Computed values

W₃Ge₂Si₄ [#42], -0.8% isotropic strain within the (010) plane by TPSS (remark: doubtful) -> electronic DOS in a window of about ±0.2 eV centered on the Fermi energy 0.102 states/eV per atom
RbAsF6 [R-3], -1.6% uniaxial strain along [0001] by DFT-PBE (remark: doubtful) -> hole effective mass (harmonic mean over directions) 6.957 mₑ
Ti [Im-3m] by DFT (LDA) -> electronic DOS in a window of about ±0.2 eV centered on the Fermi energy 2.297 states/eV per atom, mean Fermi velocity ⟨vF⟩ 2.985 10⁵ m/s
VCuBr₂F [#10] by HSE03 -> maximum local spin moment 2.676 μ_B
Pb₂TiSnO₆ [#160] by DFT-r2SCAN -> theoretical band gap Eg 2.95 eV
BaSr₂Cr₂O₆ [#139] by PBE+U -> volume 14.9 Å^3/atom
PtNi₅ [#65], uniaxial strain ε = +2% along [001] by DFT-PBE -> total magnetic moment per atom 0.60 μ_B/atom
normal spinel magnesium orthostannate by PET-OMAD-S (machine-learned potential) -> volume 11.3 Å^3/atom
TaAl [#65] by DFT-r2SCAN (remark: doubtful: the result may have an error that comes from the set-up or the analysis) -> Ta-site bond distance averaged over the first neighbor shell 2.913 Å
LuYSc₂O₆ [#155] by DFT-r2SCAN -> volume 12.4 Å^3/atom
Li₄AgI₅ [#166] by PET-MAD-S 1.6 (machine-learned potential) (remark: without LO-TO splitting) -> ω_max(Γ) 301 cm-1
RbWO₃ [#221] by optB86b-vdW -> electronic DOS in a window of about ±0.2 eV centered on the Fermi energy 0.214 states/eV per atom
CrMnSb2 [Pnnm] by SevenNet-l3i5 (machine-learned potential) (remark: without LO-TO splitting) -> ω_max(Γ) 202 cm-1
Pb₃Zr₂TiO₉ [#6], -1.6% isotropic strain within the (010) plane by DFT-r2SCAN -> unit-cell edge length a 4.175 Å, unit cell dimension b 4.122 Å, c-axis lattice parameter 12.03 Å, density 7.992 g/cm3, average nearest-neighbor distance 2.053 Å, shortest Zr nearest-neighbour distance 1.987 Å
rock-salt tin telluride by DFT-PBEsol -> volume 31.1 Å^3/atom [expt.: volume 31.45 Å³/atom (diffraction)]
beta-quartz GeO2 [P6222] by PBE0 -> theoretical lowest direct band-gap energy E_dir 5.508 eV [expt.: GeO2 (rutile, P42/mnm): band gap 4.68 eV (10 K, optical absorption)]